{"formula": "rutile-type zirconia", "sg": "P42/mnm", "xc": "DFT-PBEsol", "total energy relative to the CaF₂-type structure [meV atom⁻¹]": 28.98}
{"formula": "Ga4N3Cl3", "case": "sheet, uniaxial strain of -1% parallel to the shortest primitive vector", "xc": "DFT (LDA)", "in-plane transverse strain [%]": 0.397}
{"formula": "MoVN2", "sg": "Pmm2", "xc": "SCAN", "DOS within ~0.2 eV of E_F [states/eV per atom]": 0.461, "⟨v_F⟩ [10⁵ m/s]": 3.899}
{"formula": "HfSnS2Se2", "case": "sheet", "xc": "MACE-MPA-0 (machine-learned potential)", "formation energy [eV per atom]": -0.87}
{"formula": "PtMgO2", "sg": "R-3m", "xc": "DFT-PBEsol", "average volume per atom [Å³/atom]": 11.2}
{"formula": "sodium iodide", "sg": "Fm-3m", "xc": "HSE06@PBE", "calculated bandgap [eV]": 4.58, "measured": "band gap 5.9 eV (at an uncertain temperature)"}
{"formula": "W3MoSe4Te4", "sg": "Pm", "case": "+2.4% axial strain in the [100] direction", "xc": "rev-vdW-DF2", "electron band mass [m0]": 0.53}
{"formula": "HfNbTi2Si4", "sg": "Pmm2", "case": "at a pressure of 3 GPa", "xc": "DFT-PBE", "longest Ti bond length in the first coordination shell [Å]": 2.986, "volume change [%]": -2.274}